Calculated properties

We ran r2SCAN+rVV10 on Nb$_{3}$WMo [C2/m] and found that its E$_{form}$ is -0.1 eV per atom. In the lab, Ti2S (η) shows a linear thermal expansion coefficient of 10.5 10⁻⁶/K (293 K). We ran a learned potential, quasi-harmonic to first order, on a structure that the potential relaxed and DFT didn't on Ti$_{2}$S [Pnnm] and found that its orientationally averaged coefficient of linear thermal expansion α at 300 K from a machine-learned interatomic potential is 9.2 ppm/K, its linear thermal expansivity α averaged over 300–1000 K with a machine-learned force field is 10.2 ppm/K, its Grüneisen parameter γ at 300 K (MLIP) is 1.67, its (∂P/∂T)_V at 300 K from a machine-learned interatomic potential is 4.11 MPa/K, its linear thermal expansion coefficient along the a axis at 300 K from a machine-learning potential is 7.9 ppm/K and its MLIP-predicted axial thermal expansion coefficient α$_{b}$ at 300 K is 10.3 ppm/K. When Rh at the Ge position in chalcopyrite magnesium germanium diarsenide is calculated with r2SCAN, against HSE06's band edges, the E$_{C}$ − E$_{D}$ is 0.91 eV, the acceptor energy level E$_{A}$ measured from the top of the valence band is 1.00 eV and the distance of the deepest charge transition level from the closer band edge is 0.59 eV. Experiment gives SeO2 (P42/mbc) a formation enthalpy of -225.4 kJ/mol, or -0.7787 eV/atom (tetragonal, 298.15 K). We ran HSE06+D3 on SeO2 [P42/mbc] and found that its E$_{form}$ is -0.7 eV per atom. When Ca$_{3}$Ga$_{3}$N$_{5}$ [P$\bar{1}$] is calculated with r²SCAN, the elongation of the Wulff polyhedron is 1.31, the flatness of the equilibrium crystal shape is 1.06, the relative area of the most exposed facet family in the Wulff construction is 19 %, the surface energy weighted by Wulff facet area fractions is 1.154 J m⁻², the energy of formation of a 5 nm nanocrystal is -0.715 eV per atom and the Wadell sphericity of the Wulff polyhedron is 0.91. We ran r²SCAN on Lu$_{2}$Te$_{4}$O$_{11}$ [C2/c] and found that its net magnetization is 0.0 μB per atom. We ran r²SCAN on AlSiO$_{3}$ [P$\bar{3}$1m] and found that its mass density is 3.19 g/cm³, its energy relative to competing phases is 82 meV atom⁻¹ and its atomisation energy per atom is 6.29 eV per atom. In the lab, Y2Ge2O7 (P43212) shows a volume of 13.02 Å³/atom (diffraction). We ran r²SCAN on tetragonal yttrium digermanate and found that its average volume per atom is 13 Å³/atom. When the (010) surface of AuSeO3 [P-1] is calculated with r²SCAN, the surface energy γ is 0.1 J m⁻². When the (100) surface of HfTi3N4 [Pm-3m] is calculated with r²SCAN, the surface energy γ is 1.5 J m⁻². When MgIn$_{2}$Se$_{2}$S$_{2}$ [R$\bar{3}$m] is calculated with r²SCAN, the electronic contribution to the dielectric constant from r2SCAN is 5.56. We ran r2SCAN+rVV10 on Zr$_{3}$PbC [Pm$\bar{3}$m] and found that its G-modulus is 26 GPa and its Young's modulus of elasticity is 73 GPa. When ScIrSb [Pnma] is calculated with r²SCAN, the net magnetization is 0.0 μB per atom. When ScSn$_{3}$ [Cmcm] is calculated with r²SCAN, the computed E$_{g}$ is 0.0 eV. We ran r²SCAN on the (0001) face of Ta$_{3}$AlC$_{2}$ MAX phase and found that its surface energy γ is 2.6 J m⁻². When NpNi$_{2}$Si$_{2}$ [I4/mmm] is calculated with r²SCAN, the maximum on-site magnetic moment is 3.53 μB, the saturation magnetic polarisation J$_{s}$ is 0.00 T, the absolute DOS spin polarization at E$_{F}$ is 0.00 % and the E(lowest non-FM order) − E(FM) is -24 meV per magnetic atom. We ran a search for surface states (r2SCAN+rVV10) on TlHoTe$_{2}$ [R$\bar{3}$m] (remark: a narrow gap among heavy atoms, without spin-orbit coupling; 4f levels left out) and found that its computed extent of unoccupied surface states into the band gap is 0.00 eV, its computed band gap narrowing due to occupied surface states is 0.00 eV and its computed part of the energy gap E$_{g}$ taken up by surface states is 0.00 eV. We ran r2SCAN+rVV10 on Sc$_{4}$Te$_{5}$ [I4/m] and found that its surface energy weighted by Wulff facet area fractions is 0.52 J m⁻², its relative area of the most exposed facet family in the Wulff construction is 57 %, its flatness of the equilibrium crystal shape is 1.179, its elongation of the Wulff polyhedron is 1, its Wadell sphericity of the Wulff polyhedron is 0.83 and its energy of formation of a 5 nm nanocrystal is -1.277 eV per atom. We ran r2SCAN+rVV10 on the (221) face of A15 Ta$_{3}$Sb and found that its work function Φ is 4.0 eV. We ran a search for hops corrected in HSE06 (with a learned potential, which alone relaxed some or all structures) on thortveitite-type dicalcium diarsenate and found that its HSE06-calculated migration energy E$_{m}$ of Cu_i along the easiest route is 0.201 eV. When TiFeCoAl [F$\bar{4}$3m] is calculated with r²SCAN, the mass density is 6.59 g/cm³, the energy relative to competing phases is -14 meV atom⁻¹ and the atomisation energy per atom is 4.88 eV per atom. We ran r2SCAN+U (on a learned potential's structures, which DFT didn't relax again where its forces were small, with any size correction from that potential's own relaxations) on the magnesium nickel manganese oxide MgNiMn₃O₈ [R3̄m, #166] and found that its diffusion barrier of oxygen vacancies along the easiest route is 2.80 eV. When MgCd$_{2}$Zn$_{2}$S$_{5}$ [I$\bar{4}$m2] is calculated with r²SCAN, the G-modulus is 23 GPa and the Young's modulus of elasticity is 62 GPa. We ran r²SCAN on La2Rh3Al5 [Ibam] and found that its r²SCAN adsorption energy of H is -0.47 eV, its r²SCAN adsorption energy of S is -2.497 eV and its difference in adsorption energies (H minus S) at the r²SCAN level is 2.03 eV.